Computed values

face-centered cubic platinum, under an applied pressure of 2.5 GPa
functional: PBEsol
elastic modulus C44: 85.00 GPa
isotropic Poisson ratio (VRH): 0.391
longitudinal sound velocity vl (polycrystalline): 4.279 km s⁻¹
S-wave velocity of the polycrystalline material: 1.809 km s⁻¹
θD from elastic constants: 247.4 K
measured: Pt (Fm-3m) at ambient pressure: C44 = 76.5 GPa (single crystal, 300 K), longitudinal speed of sound = 3.96 km/s (298 K), transverse speed of sound = 1730 m/s (293 K), Debye temperature = 233 K (approximate value); Pt (fcc, Fm-3m) at ambient pressure: Poisson's ratio = 0.39 (293 K)

SrGa4 intermetallic (I4/mmm, No. 139)
functional: PBEsol
cell volume per atom: 20.5 Å^3/atom
measured: volume = 21.19 Å³/atom (diffraction)

perovskite CMgNi3, biaxial ε∥ = -3%, (001) plane
functional: LDA
N(E) within ~0.2 eV of EF: 0.802 states/eV per atom
elastic strain energy: 27.23 meV atom⁻¹
average in-plane stress (σxx + σyy)/2 (tensile > 0): -14.71 GPa

zinc-blende cadmium monosulfide
functional: SCAN
theoretical E_gap: 1.48 eV
measured: band gap = 2.4 eV (zincblende, 300 K, direct)